DFT-PBEsol gives tetragonal Ti₂PtNiCu₂Al₂ (#115) (remark: without LO-TO splitting) a highest-frequency Γ mode without LO–TO splitting of 330 cm⁻¹. rVV10 gives triclinic PdSe₂Br₆ (#2) (at a pressure of 4 GPa) (remark: without LO-TO splitting) a highest-frequency Γ mode without LO–TO splitting of 263 cm⁻¹. DFT-HSE06 predicts that orthorhombic TiCu₅ (#65) (remark: without LO-TO splitting) has a highest-frequency Γ mode without LO–TO splitting of 244 cm⁻¹. DFT-PBEsol predicts that monoclinic Mg₆Hf₂ZrIn₃ (#12) (at a pressure of 8 GPa) (remark: without LO-TO splitting) has a highest-frequency Γ mode without LO–TO splitting of 329 cm⁻¹. DFT-r2SCAN gives triclinic Pt₂IBr₃ (#1) (biaxial ε∥ = -1%, (001) plane) (remark: without LO-TO splitting) a highest-frequency Γ mode without LO–TO splitting of 237 cm⁻¹. DFT-r2SCAN predicts that trigonal Sr₂NH (#164) (remark: without LO-TO splitting) has a highest-frequency Γ mode without LO–TO splitting of 731 cm⁻¹. PET-OMat-S (machine-learned potential) predicts that Y3GaAlN5 (R3m) (remark: without LO-TO splitting) has a highest-frequency Γ mode without LO–TO splitting of 728 cm⁻¹. DFT (LDA) gives trigonal Sr₂SeI₂ (#164) (in the Sr₂TeI₂ lattice) (remark: without LO-TO splitting) a highest-frequency Γ mode without LO–TO splitting of 155 cm⁻¹. r²SCAN+D3(BJ) gives trigonal InGeSbS (#156) (remark: without LO-TO splitting) a highest-frequency Γ mode without LO–TO splitting of 270 cm⁻¹. DFT (LDA) predicts that clausthalite (PbSe) (under +6.75% shear between [110] and [001]) (remark: without LO-TO splitting) has a highest-frequency Γ mode without LO–TO splitting of 73 cm⁻¹. In experiments on unstrained PbSe (Fm-3m), the zone-centre TO phonon is 44 cm⁻¹ (300 K). DFT (LDA) predicts that W2Cu (P-3m1) (remark: without LO-TO splitting) has a highest-frequency Γ mode without LO–TO splitting of 199 cm⁻¹. DFT-r2SCAN gives Li2PbGeS3Se (Cm) (+2% biaxial strain in the (010) plane, other dimensions held) (remark: without LO-TO splitting) a highest-frequency Γ mode without LO–TO splitting of 382 cm⁻¹. DFT-HSE06 predicts that tetragonal BaPtGa₃ (#107) (remark: without LO-TO splitting) has a highest-frequency Γ mode without LO–TO splitting of 179 cm⁻¹. DFT-PBEsol gives CsRbPdF4 (Pmmm) (remark: without LO-TO splitting) a highest-frequency Γ mode without LO–TO splitting of 520 cm⁻¹. DFT-PBEsol predicts that orthorhombic CaO₂ (#63) (remark: without LO-TO splitting) has a highest-frequency Γ mode without LO–TO splitting of 898 cm⁻¹. Stillinger-Weber (force field) gives beta-HgS (#216) (-0.5% strain applied along the [001] axis) (remark: without LO-TO splitting) a highest-frequency Γ mode without LO–TO splitting of 350 cm⁻¹. As measured, HgS (F-43m) has a highest zone-centre phonon of 177 cm⁻¹ (film, optical spectra).